DFT results

Calculations on IrTcSi<sub>3</sub> (space group Pbcn) (temperature: 300) with Boltzmann equation in r2SCAN yield a direction-averaged lattice contribution to the thermal conductivity at 300 K from Boltzmann transport theory at the r2SCAN level of 3.96 W m-1 K-1, a 300 K lattice thermal conductivity (LTC) in the lowest-κ direction from r2SCAN Boltzmann transport calculations of 3.15 W m-1 K-1, a ratio of maximum to minimum directional lattice thermal conductivity at 300 K from the Boltzmann transport equation with the r2SCAN functional of 1.48, a mean ratio of phonon line width to phonon frequency at 300 K (DFT-BTE, r2SCAN) of 1.70 % and an off-diagonal share of the lattice thermal conductivity at 300 K from r2SCAN Boltzmann transport of 11.00 %.
With r2SCAN+rVV10, we obtain for In16O19F5 (space group P1) a ρ<sub>calc</sub> of 6.74 g cm⁻³, an energy relative to competing phases of 134 meV/atom, an atomization energy per atom of 4.39 eV atom⁻¹ and a DOS(E<sub>F</sub>) of 0.11 per eV per atom.
Calculations on ZnTa<sub>2</sub>C (space group P6<sub>3</sub>/mmc) with PBEsol yield an enthalpy of formation of -0.44 eV atom⁻¹.
Calculations on pyrite-type MgTe<sub>2</sub> with HSEsol yield a static dielectric constant ε<sub>0</sub> of 12.0.
With r²SCAN, we obtain for Be<sub>3</sub>As<sub>2</sub>Se<sub>2</sub> (space group I4<sub>1</sub>/amd) an enthalpy of formation of -0.61 eV atom⁻¹.
Calculations on GaAlSi6As2 (space group R3m) with r2SCAN+rVV10 yield an average volume per atom of 21.1 Å^3/atom.
With r²SCAN, we obtain for Pb<sub>2</sub>Er<sub>3</sub>Dy<sub>3</sub>B<sub>2</sub> (space group Pmmm) (remark: 4f moments left out) a total magnetic moment per atom of 0.00 μB/atom.
Calculations on Sc<sub>2</sub>Ca<sub>3</sub>Ge<sub>3</sub>O<sub>12</sub> garnet with r²SCAN yield a ρ<sub>calc</sub> of 4.21 g cm⁻³, an energy relative to competing phases of -67 meV/atom and an atomization energy per atom of 5.94 eV atom⁻¹.
Calculations on KZnAs (space group P-6m2) with HSE06 yield a calculated electronic band gap of 1.13 eV.
With r²SCAN, we obtain for In<sub>3</sub>Rh<sub>2</sub> (space group P-3m1) (non-spin-polarized) a calculated electronic band gap of 0.00 eV.
With HSE06, we obtain for InBiS<sub>3</sub> (space group Pnma) a calculated direct band gap of 2.41 eV. In the lab, InBiS3 (Pnma) shows a band gap of 1.3 eV (film, 500 nm, optical absorption).
With HSE06, we obtain for NaInSb2 (space group Pca21) a calculated direct band gap of 1.37 eV.
Calculations on TcMo<sub>2</sub>(105) (space group I4/mmm) with r2SCAN+rVV10 yield a γ<sub>surf</sub> of 3.41 J m-2.
With r²SCAN, we obtain for RhBe2 (space group I4/mmm) a total magnetic moment per atom of 0.00 μB/atom.
Calculations on Hf<sub>3</sub>CaC<sub>2</sub>N<sub>2</sub> (space group R-3m) with r²SCAN yield a ρ<sub>calc</sub> of 10.22 g cm⁻³, an energy relative to competing phases of 10 meV/atom, an atomization energy per atom of 7.19 eV atom⁻¹ and a DOS(E<sub>F</sub>) of 0.07 per eV per atom.
Calculations on CuCsGeTe<sub>3</sub> (space group P4cc) with HSE06 yield a calculated electronic band gap of 1.38 eV.
With r²SCAN, we obtain for Zn<sub>3</sub>Ag<sub>4</sub>Mg (space group Im-3m) a ρ<sub>calc</sub> of 8.45 g cm⁻³, an energy relative to competing phases of 22 meV/atom and a DOS(E<sub>F</sub>) of 0.25 per eV per atom.
Calculations on V<sub>3</sub>Zn<sub>3</sub>Na<sub>4</sub>O<sub>12</sub>Cl (space group R3c) with r²SCAN yield a total magnetic moment per atom of 0.00 μB/atom.
Calculations on BPON<sub>2</sub> (space group Cc) with GW (G0W0@r2SCAN) yield a calculated electronic band gap of 8.28 eV.
Calculations on CaBe2N2 (space group I4/mcm) with r²SCAN yield a calculated electronic band gap of 2.91 eV.
With r²SCAN, we obtain for Sc<sub>2</sub>AsS (space group I4<sub>1</sub>/amd) (spin-orbit: if heavy) an electrical resistivity of a square nanowire 8 nm wide at 300 K (r2SCAN, with any SOC correction) of 30.2 uOhm cm.
With r²SCAN, we obtain for Ir<sub>3</sub>Sn<sub>7</sub>O<sub>20</sub> (space group Cmmm) a ρ<sub>calc</sub> of 8.15 g cm⁻³, an energy relative to competing phases of 59 meV/atom and an atomization energy per atom of 4.90 eV atom⁻¹.
Calculations on TaC(10-12) (space group P6<sub>3</sub>/mmc) with r²SCAN yield a WF of 4.17 eV. Measurements on TaC (Fm-3m) find a work function of 3.8 eV.
Calculations on CuBiTe (space group Pnma) with r2SCAN+rVV10 yield a bulk modulus B<sub>0</sub> of 45 GPa.